Formula; Space group; Method; Result; experimental value
orthorhombic LiGaS2; -; DFT-r2SCAN; formation energy -1.19 eV per atom; -
double perovskite Cs2CuSbCl6; -; r2SCAN+rVV10; volume 27.4 Å³ per atom; -
cotunnite-type PbBr2; Pnma, No. 62; optB86b-vdW; volume 30.4 Å³ per atom; volume 30.34 Å³/atom (diffraction)
LaSnBi; Cmcm, No. 63; DFT-PBE; "density 8.17 g/cm³; energy above competing phases -6 meV/atom; cohesive energy 4.05 eV/atom; states at Fermi level 0.42 per eV per atom"; -
Heusler Fe2TiSn; Fm-3m, No. 225; r2SCAN+rVV10; magnetic moment 0.00 μB per atom; -
AgNO3·H2O; C2, No. 5; r2SCAN+D4; magnetic moment 0.00 μB per atom; -
ZrPt; Cmcm; DFT-r2SCAN; "density 12.42 g/cm³; energy above competing phases -136 meV/atom; cohesive energy 6.89 eV/atom; states at Fermi level 0.38 per eV per atom"; -
Ti2SiSb; P63/mmc; DFT-r2SCAN; magnetic moment 0.00 μB per atom; -
BeGeN2; I-42d; DFT-HSE06; magnetic moment 0.00 μB per atom; -
NbIrPb; F-43m; PET-OMAD; rise of pressure for each kelvin at fixed volume and 300 K by a learned potential 3.64 MPa/K; -
Ti2InC; P63/mmc; DFT-PBEsol; magnetic moment 0.00 μB per atom; -
YTh; P4/mmm, No. 123; isotropic Eliashberg theory in PBEsol; superconducting temperature by isotropic Eliashberg theory 2.7 K; -
ThTe2I2; C2/m, No. 12; DFT-r2SCAN; "density-of-states mass of the electrons 1.44 mₑ; electron mass in the lightest direction 0.13 mₑ; electron mass in the heaviest direction 4.56 mₑ; electrons' distance to the next band at their edge 1.02 eV; density-of-states mass of the holes in r2SCAN 3.50 mₑ; hole mass in the lightest direction 0.67 mₑ"; -
Ba6CdSn3Nb2O18; I4mm, No. 107; DFT-HSE06; "calculated least direct gap 3.94 eV; calculated band gap with spin-orbit coupling 3.47 eV"; -
LiMgNiBe3; R3m, No. 160; DFT-r2SCAN; "lowest optical vibration at Γ 244 cm⁻¹; highest vibration at Γ, without the longitudinal shift 595 cm⁻¹"; -
BaCO3; P6_322, No. 182; DFT-r2SCAN; volume 17.0 Å³ per atom; BaCO3 (Pnma): volume 15.23 Å³/atom (298 K, diffraction)